DFT results

formula, symmetry, case, expt., method, remark, result
scandium zirconium nitride (Sc2Zr3N4), C2/m, -, -, r²SCAN, -, surface energy weighted by Wulff facet area fractions 1.53 J/m2; largest {hkl} Wulff area fraction 66.2 %; flatness of the Wulff polyhedron 1.01; elongation ratio of the Wulff shape 1.08; ECS sphericity 0.82; E_form (5 nm NP) -1.647 eV atom⁻¹
BaY2PdO5, P4/mbm, -, -, r²SCAN, -, volumetric mass density 6.68 g/cm³; energy above the convex hull of competing phases 5 meV atom⁻¹; cohesive energy 6.13 eV atom⁻¹
kesterite-type Cu2CdSnS4, -, (101) face, -, r²SCAN, -, specific surface energy 0.47 J/m2
AlS, P63/mmc, -, -, HSE06+D3, -, total magnetic moment per atom 0.00 μB per atom
CaNi2Si2, I4/mmm, -, -, r²SCAN, -, volumetric mass density 4.70 g/cm³; energy above the convex hull of competing phases -40 meV atom⁻¹; cohesive energy 4.79 eV atom⁻¹; DOS at the Fermi level 0.54 per eV per atom
Ge1 O3 Ti1, R-3, -, -, optB86b-vdW, -, calculated VBM–CBM gap 1.14 eV
Cl2 O2 Pb2 Zn1, C2/m, "scheme: MBD-FI, parts: layers", -, HSE06+MBD-FI (on r2SCAN+rVV10's structures), -, exfoliation energy at the HSE06+MBD-FI level 16.9 meV/Å^2
B2 Gd2 Ge1 O8, Pbcn, -, -, "an estimate of Ce³⁺'s light (r2SCAN+U ΔSCF and a learned potential's force constants, scaled to measurement)", -, estimated Ce³⁺ 5d→4f emission energy 3.41 eV
calcium zinc silicide (CaZn2Si2), I4/mmm, -, -, r2SCAN+rVV10, -, E_f -0.34 eV atom⁻¹
Cu3PSe3S, Cm, "neutral Cu vacancy, Cu-rich", -, r²SCAN, -, E_form 0.05 eV
ordered Ga1.5Al0.5O3, P-1, -, -, r²SCAN, -, mean atomic volume 10.2 A^3/atom
ordered In0.5Al0.5N, Pna2_1, -, "In0.5Al0.5N (alloy, wurtzite, P63mc): optical gap = 2.56 eV (film, sputtered on sapphire, degenerate n-type 10^20-10^21 cm-3, Burstein-Moss shifted)", G0W0 with spin-orbit coupling, -, calculated VBM–CBM gap 3.07 eV
Ga4SnSb2Se, I-4, -, -, r2SCAN+rVV10, -, E_f -0.21 eV atom⁻¹
zinc beryllium telluride (Zn3BeTe4), I-42m, -, -, HSE, -, calculated VBM–CBM gap 2.72 eV
Sb2 Sn3 Te6, R-3m, ISPIN = 1, -, r2SCAN+rVV10, -, E_f -0.20 eV atom⁻¹
sodium tin fluoride (NaSnF5), C2/c, -, -, r²SCAN, -, E_f -2.83 eV atom⁻¹
Ca1 Cl1 O2 Sc1, C2/m, -, -, r²SCAN, -, bulk modulus 66 GPa
strontium titanium oxide (Sr4Ti3O10), I4/mmm, -, "Sr4Ti3O10 (I4/mmm): band gap = 3.39 eV (film, 49.3 nm, in the basal plane, ellipsometry and reflectivity)", DD-r2SCANH with spin-orbit coupling, -, calculated VBM–CBM gap 3.93 eV
cerium titanium oxide (CeTi2O6), C2/c, -, CeTi2O6 (C2/m): band gap = 2.7 eV, HSE06 with spin-orbit coupling, -, calculated VBM–CBM gap 3.08 eV
PrGaO3, Pnma, -, -, r2SCAN+rVV10, -, bulk modulus 188 GPa
Eu-Zn compound EuZn5, P6/mmm, (10-10) face, -, RPBE, relaxed again to a volume 11% larger than its try's, ΔE_N (RPBE) -0.20 eV
magnesium zinc sulfide (Mg2ZnS3), Cmc2_1, "gap: HSE06, wavelength: 589, thickness: 500", -, "r2SCAN with independent particles and HSE06's gap, at long wavelengths", -, static refractive index in the independent-particle approximation 2.06; independent-particle birefringence Δn in the long-wavelength limit 0.014
Al2 I1 Li1 Te3, Cm, -, -, r2SCAN+rVV10, -, volumetric mass density 4.19 g/cm³; energy above the convex hull of competing phases 20 meV atom⁻¹; cohesive energy 3.33 eV atom⁻¹
Cd32 F1 O32, R-3m, ISPIN = 1, -, r²SCAN, -, calculated VBM–CBM gap 0.00 eV
calcium zinc arsenide (CaZn2As2), P-3m1, -, "density = 5.06 g/cm³ (CaAl2Si2 type, X-ray density, X-ray diffraction)", rev-vdW-DF2, -, volumetric mass density 5.11 g/cm³; energy above the convex hull of competing phases -79 meV atom⁻¹
anti-NiAs-type NbN, -, Zn at infinite dilution, -, r²SCAN, -, solution energy of Zn on the Nb site 1.83 eV; solution energy of Zn on the Nb site at saturation 1.83 eV; volume change per Zn atom substituting for Nb -0.9 Å^3; Zn_Nb–vacancy binding energy 0.39 eV
Ni-Pt compound NiPt4, I4/m, -, -, r²SCAN, -, volumetric mass density 19.16 g/cm³; energy above the convex hull of competing phases 34 meV atom⁻¹; cohesive energy 5.53 eV atom⁻¹; DOS at the Fermi level 1.19 per eV per atom
Sc-Mg-Hf compound Sc2Mg2Hf, R-3m, -, -, r²SCAN, -, mean atomic volume 23.5 A^3/atom
B, Pnnm, (112) surface, -, r2SCAN+rVV10, about 0.4 eV less on a face of like energy, depth of the conduction band minimum below the vacuum level in semilocal DFT 4.00 eV; semilocal IP 5.60 eV
Ag2CdSiTe2Se2, C2, -, -, r2SCAN+rVV10, -, volumetric mass density 5.68 g/cm³; energy above the convex hull of competing phases 57 meV atom⁻¹; cohesive energy 3.15 eV atom⁻¹
MgBeSi2P4, I-4, Ir on Si's site, -, "r2SCAN, against HSE06's band edges", -, EC − ED 0.98 eV; EA − EV 1.55 eV; deepest defect level measured from the nearest band edge 0.98 eV; defect luminescence band maximum 0.80 eV; defect capture barrier Eb (classical) 0.86 eV
sodium aluminum telluride (Na3AlTe3), P2_1/c, -, -, HSE, -, calculated VBM–CBM gap 2.87 eV